{"formula": "MnSiO3 clinopyroxene", "xc": "rVV10", "formation energy from the elements [eV atom⁻¹]": -2.3, "experimental value": "MnSiO3 (P-1): formation enthalpy -1320.9 kJ/mol (298 K)"}
{"formula": "LaTe3", "sg": "Cmcm", "xc": "SCAN", "formation energy from the elements [eV atom⁻¹]": -1.2}
{"formula": "TlAsSe2", "sg": "P2_1/c", "case": "structure relaxed with r2SCAN+rVV10", "xc": "HSE06 with spin-orbit coupling", "calculated bandgap energy [eV]": 1.4}
{"formula": "EuO", "sg": "Fm-3m", "xc": "rVV10", "site-resolved spin magnetic moment of Eu [μB]": 6.54, "experimental value": "ordered moment 6.9 μB (rock salt, for Eu)"}
{"formula": "Bi12TiO20", "sg": "I23", "xc": "DFT-LDA", "a [Å]": 10.013, "experimental value": "a = 10.177 Å (sillenite, single crystal)"}
{"formula": "orthorhombic K2SO4", "xc": "r2SCAN+D3", "maximum Gamma-point phonon wavenumber with the LO-TO correction [1/cm]": 1194}
{"formula": "LiYF4", "sg": "I41/a", "xc": "vdW-DF2", "atomic volume [Å3/atom]": 13, "experimental value": "volume 11.93 Å³/atom (diffraction)"}
{"formula": "Li2Pt3B", "sg": "P4_332", "xc": "SCAN", "atomic volume [Å3/atom]": 13, "experimental value": "volume 12.84 Å³/atom (diffraction)"}
{"formula": "VOCl", "sg": "Pmmn", "xc": "vdW-DF3-opt2", "site-resolved spin magnetic moment of V [μB]": 1.16, "experimental value": "ordered moment 1.3 μB (for V, roughly, at 2 K, by neutron diffraction, on a powder)"}
{"formula": "rhombohedral Bi", "sg": "R-3m", "xc": "B3LYP", "a [Å]": 4.534, "c [Å]": 14.143, "experimental value": "a = 4.537, c = 11.838 Å (As type, hexagonal axes, X-ray diffraction)"}
{"formula": "6H-B phase of Ba3NiSb2O9", "xc": "r2SCAN+U", "a [Å]": 5.802, "c [Å]": 14.352, "experimental value": "a = 5.837, c = 14.392 Å (hexagonal elpasolite, X-ray diffraction)"}
{"formula": "cubic EuF2", "xc": "rVV10", "remark": "the same as its TO mode, since it is a metal in this method", "Γ-point LO phonon wavenumber [1/cm]": 180, "experimental value": "zone-centre LO phonon 347 cm⁻¹ (fluorite, 298 K)"}
{"formula": "TbMnO3", "sg": "Pnma", "xc": "revPBE", "maximum Gamma-point phonon wavenumber with the LO-TO correction [1/cm]": 643}
{"formula": "FePS3", "sg": "C2/m", "xc": "BLYP", "remark": "it relaxed far from the starting structure", "site-resolved spin magnetic moment of Fe [μB]": 3.31, "experimental value": "ordered moment 4.52 μB (monoclinic layered, single crystal, for Fe, 2 K, single-crystal neutron diffraction)"}
{"formula": "cubic RbBH4", "sg": "F-43m", "xc": "revPBE", "a [Å]": 7.261}
{"formula": "CsLiSO4", "sg": "Pnma", "xc": "BLYP", "calculated minimum vertical gap between the valence and conduction bands [eV]": 5.00}
{"formula": "HoMnO3", "sg": "P6_3cm", "xc": "vdW-DF-cx", "remark": "4f moments left out", "site-resolved spin magnetic moment of Mn [μB]": 3.03, "experimental value": "ordered moment 3.5 μB (hexagonal, for Mn, 4.2 K)"}
{"formula": "KV4O10", "sg": "Cmcm", "xc": "vdW-DF2", "formation energy from the elements [eV atom⁻¹]": -2.6}
{"formula": "PtAs2", "sg": "Pa-3", "xc": "AM05", "bulk modulus K [GPa]": 155, "experimental value": "bulk modulus 224 GPa (cubic pyrite, powder, synchrotron X-ray diffraction in diamond anvil cell)"}
{"formula": "K3Cr2P3S12", "sg": "P2_1/c", "xc": "r²SCAN", "atomic volume [Å3/atom]": 27, "experimental value": "volume 26.15 Å³/atom (diffraction)"}
{"formula": "chalcopyrite ZnSnP2", "sg": "I-42d", "xc": "r²SCAN", "remark": "the highest of several in any direction", "Γ-point LO phonon wavenumber [1/cm]": 360}
{"formula": "Ba4Ga4SnSe12", "sg": "P-42_1c", "xc": "PBE0", "calculated minimum vertical gap between the valence and conduction bands [eV]": 3.09, "experimental value": "band gap 2.16 eV (tetragonal)"}
{"formula": "GGG (Gd3Ga5O12)", "xc": "HSE", "Debye temperature TD [K]": 512, "experimental value": "Debye temperature 520 K"}
{"formula": "trippkeite CuAs2O4", "xc": "PBE0", "site-resolved spin magnetic moment of Cu [μB]": 0.76}